Calculated properties

| Crystal | Space group | Case | experiment | Method | Remark | Volume [Å³/atom] |
|---|---|---|---|---|---|---|
| Zn7S3Se4 | Imm2 | +1% biaxial strain in the (001) plane | - | DFT (r2SCAN) | - | 21.5 |
| Al6ScCa | P4/mmm, no. 123 | -1.5% equibiaxial strain in (001) | - | PET-OMat-S (machine-learned potential) | - | 18.1 |
| AlFeLa2O6 | P4/mmm, no. 123 | - | - | DFT (PBEsol) | doubtful | 10.7 |
| Pd3Rh2 | R-3m, no. 166 | at 2 GPa | - | SG4 | - | 14.0 |
| Ta3TiCN3 | P3m1, no. 156 | - | - | DFT (PBEsol) | - | 10.5 |
| AlFe3Mn2S8 | R-3m, no. 166 | - | - | DFT (PBEsol) | - | 15.7 |
| InAlW2Se8 | Cm, no. 8 | - | - | PET-OMAD-S (machine-learned potential) | - | 21.9 |
| SnCd3Se2Te2 | P4mm, no. 99 | - | - | DFT (r2SCAN) | - | 26.7 |
| PdGeTe4 | P2/m, no. 10 | - | - | r²SCAN+D3(BJ) | - | 26.4 |
| Co6Hf4InMg3 | Pm, no. 6 | - | - | hybrid DFT (HSE06) | - | 16.0 |
| K2Ti4O9 | C2/m | at 16 GPa | - | DFT (r2SCAN) | - | 11.4 |
| Bi2MgCaRb2 | P-4m2, no. 115 | - | - | hybrid DFT (HSE06) | - | 39.5 |
| L12 Pd3Ti | Pm-3m, no. 221 | [111] axis strained uniaxially by -1.2% | unstrained Pd3Ti (Pm-3m): volume 13.94 Å³/atom (diffraction) | MACE-MPA-0 (machine-learned potential) | - | 15.0 |
| BeZnSeTe | I-4m2 | - | - | DFT (PBEsol) | - | 22.2 |
| Fe5Zn4Si | P4/mmm | - | - | DFT (PBEsol) | - | 11.7 |
| GaIn7Sb5As3 | P3m1, no. 156 | at 8 GPa | - | DFT (r2SCAN) | - | 28.2 |
| Hg2Zn2SeTe3 | Cm, no. 8 | - | - | DFT (PBEsol) | doubtful: it relaxed to a cell whose proportions differ from the given one's by over 8% | 29.7 |
| Nb6ZrHfN8 | Fmmm, no. 69 | - | - | DFT (PBEsol) | - | 10.7 |
| Hf4SnS9Te | P3m1 | - | - | rev-vdW-DF2 | - | 22.9 |
| In2Au2Co | P3m1, no. 156 | - | - | HSEsol | doubtful | 19.2 |
| Cu2Al3 | I4/mmm | - | - | PET-OMat-S (machine-learned potential) | - | 14.1 |
| scandium oxyorthosilicate (Sc2SiO5) | Pnma, no. 62 | - | - | DFT (r2SCAN) | - | 12.8 |
| Zn3SeTe2 | C222 | -0.75% biaxial strain in the (001) plane | - | DFT (r2SCAN) | - | 23.9 |
| Al3FeZr2 | R-3m, no. 166 | magnetic configuration: parallel | - | DFT-LDA | doubtful | 15.9 |